Computed values

Mg3InB2 (space group P3m1)
functional: DFT-r2SCAN
E_f: -0.10 eV per atom

TlHg3Cd3SnAs3Se12 (space group P1)
functional: r²SCAN+rVV10
volume per atom: 29.0 Å³ per atom

LiPd2Al4 (space group R-3m)
functional: DFT-PBEsol
volume per atom: 15.2 Å³ per atom

ScTi2N3 (space group P63/mmc)
functional: DFT-r2SCAN
volume per atom: 10.1 Å³ per atom

Ca3(BO3)2 (space group Pnnm)
functional: DFT-r2SCAN
volume per atom: 12.4 Å³ per atom
experimental value: Ca3(BO3)2 (R-3c): volume 11.60 Å³/atom (diffraction)

TaNbB4 (space group P6/mmm)
functional: DFT-r2SCAN
net magnetization: 0.00 Bohr magnetons per atom

MnSiP5 (space group Cm)
functional: DFT-r2SCAN
remark: without LO-TO splitting
highest phonon wavenumber at q = 0 (without LO–TO splitting): 531 cm^-1

ZnSi2S (space group R3m), temperature: 300, mass of: Zn, mass: 28.1
functional: Boltzmann equation in r²SCAN+rVV10, with Zn's mass set to 28.1
wave-like tunneling fraction of the lattice thermal conductivity at 300 K from the Boltzmann transport equation in r2SCAN with the mass of one element altered: 0.47 %
relative weight of four-phonon processes in the scattering of heat-conducting phonons at 300 K after changing the mass of one atomic species (r2SCAN Boltzmann transport): 7.8 %
Λ50 at 300 K (phonon BTE, r2SCAN, mass of one element changed): 132.7 nm
κph,a (300 K, r2SCAN BTE, modified mass for one atomic species): 32.34 W/m·K
b-axis lattice thermal conductivity at 300 K (BTE, r2SCAN) with the atomic mass of one element changed: 32.34 W/m·K
phonon thermal conductivity in the c direction at 300 K from the BTE with r2SCAN force constants and one element assigned a different mass: 28.64 W/m·K

AgGaGeSiP4 (space group I-4)
functional: TASK
calculated min. direct gap minus Eg (TASK mGGA): 0.17 eV

CaCu2Si (space group P63/mmc)
functional: DFT-r2SCAN
volume per atom: 17.7 Å³ per atom

Se6S2 (space group Fddd)
functional: TASK
calculated bandgap energy: 2.26 eV

NaCaAt3 (space group R3c)
functional: DFT-r2SCAN
bulk elastic modulus: 16 GPa

RbCuTeSe3 (space group P212121), temperature: 300
functional: Boltzmann equation in PET-MAD, on a structure that the potential relaxed and DFT didn't
mode-averaged relative phonon linewidth ⟨Γ/ω⟩ (MLFF + BTE, 300 K): 10.19 %

AgNbMo2Te6 (space group P63/mcm)
functional: r²SCAN+rVV10
net magnetization: 0.00 Bohr magnetons per atom

BaBi2 (space group P21/c), spin polarisation off
functional: r²SCAN+rVV10
E_f: -0.69 eV per atom

K3VO4 (space group P213), (221) surface
functional: r²SCAN+rVV10
remark: perhaps lowered by a distortion
E_surf: 0.48 J/m²